Compound	Symmetry	System	Theory	Remark	Result	experiment
ordered Mg0.25Cd0.25Hg0.5S	I-42m, tetragonal	-	PBEsol	-	ΔEf -0.59 eV per atom	-
PbHf3	Pm-3m, cubic	-	HSE06	-	ΔEf -0.04 eV per atom	-
germanium nitride	I-43d, cubic	-	PBEsol	-	ω_max(Γ) of the simulation cell 834.4 cm^-1	-
AlY3N4	R3m, rhombohedral	-	BLYP	-	computed lowest direct band-gap energy E_dir 2.186 eV	-
ordered Mg0.6Zn0.4O	Immm, orthorhombic	pressure: 2 GPa	PBEsol	-	frequency of the lowest Γ-point optical mode (negative values denote imaginary frequencies) 130.0 cm^-1; directionally averaged lattice thermal conductivity κL at room temperature 13.37 W m⁻¹ K⁻¹; directionally averaged lattice thermal conductivity at room temperature without isotope scattering 13.63 W m⁻¹ K⁻¹	-
Sc4Sb3S	Cmmm, orthorhombic	with the lattice vectors of Sc4As3S	HSE06	without LO-TO splitting	highest optical phonon frequency at Γ 340 cm^-1	-
15R-silicon carbide	-	(11-20)-plane biaxial strain: +0.8%	non-SCC DFTB (tight binding)	-	V/N 10.7 Å³ per atom	unstrained SiC (P3m1): volume = 10.33 Å³/atom (diffraction)
AlY2Mg	Fm-3m, cubic	-	AM05	-	V/N 24.4 Å³ per atom	-
germanium monoxide	P4/nmm, tetragonal	-	rVV10	-	ω_max(Γ) of the simulation cell 513.5 cm^-1	-
SnLa3	I4/mmm, tetragonal	-	PBEsol	-	ΔEf -0.49 eV per atom	-
CrYF6	R-3, rhombohedral	-	PET-OMat-S (machine-learned potential)	without LO-TO splitting	highest optical phonon frequency at Γ 607 cm^-1	-
Al6AgCuTa4	C2/m, monoclinic	-	r2SCAN+rVV10	-	D(E) averaged from about 0.4 eV below to about 0.4 eV above EF 0.384 states/eV per atom	-